Simulation summary

r²SCAN+rVV10 gives Rb2TeSe2 (Cmc21, orthorhombic) an electron effective mass along the a axis of 0.28 m_0, a m_e* along c of 0.48 m_0 and an electron effective mass along b of 25 m_0.
r2SCAN meta-GGA predicts that MnRh2Ir5 (I4/mmm) (remark: metallic, and in good metals electrons carry most of the heat) has a Pugh's ductility index (B/G) of 1.68, a longitudinal elastic wave velocity (v_l) of 5.49 km s⁻¹, a transverse elastic wave velocity v_t of 3.16 km s⁻¹, an average speed of sound of 3.51 km s⁻¹, a Debye temperature (Θ_D) of 434 K and a minimum lattice thermal conductivity of 1.1 W m⁻¹ K⁻¹.
r²SCAN+rVV10 gives C9H7BrN2O4 (P21, monoclinic) a first-neighbor distance r(H–O) of 0.99 Å, a first-neighbor distance r(H–N) of 1.01 Å, a first-neighbor distance r(C–H) of 1.08 Å, a first-neighbor distance r(C–O) of 1.22 Å, a first-neighbor distance r(O–N) of 1.22 Å and a smallest carbon–carbon separation d_min of 1.38 Å.
r²SCAN+rVV10 shifted to the HSE06 gap gives C14H13Ag2NO5P2 (P-1, triclinic) a static index of refraction (electronic only) of 1.74, an electronic part of the relative permittivity (ε_el) of 3.02, an optical constant n at 589 nm of 1.77, a long-wavelength Δn of 0.108, a Δn at 589 nm of 0.117 and an Abbe's number of 31.
r2SCAN meta-GGA gives ScFe4B2 (Cmmm, orthorhombic) a Curie temp. of 986 K, a mean-field transition temperature T_MF of 1320 K, a Curie–Weiss temperature of 1320 K and a magnon band width of 638 meV.
Experimentally, FePd3 (Pm-3m) has a formation enthalpy of -63.99 kJ/mol (high-temperature direct synthesis calorimetry). r2SCAN meta-GGA predicts that FePd3 (I4/mmm, tetragonal) has an E_f of -0.15 eV/atom.
r2SCAN meta-GGA gives ordered Mg1.75Zn0.25In3 (P-1, triclinic) a Bader volume averaged over Mg sites of 7.7 Å³, a Bader volume averaged over Zn sites of 37.6 Å³ and a Bader volume averaged over In sites of 33.2 Å³.
r2SCAN meta-GGA predicts that TlAg2CaF8 (P2/m, monoclinic) has a Bader volume averaged over Tl sites of 14.4 Å³, a Bader volume averaged over Ag sites of 16.3 Å³, a Bader volume averaged over Ca sites of 11.6 Å³ and a Bader volume averaged over F sites of 13.2 Å³.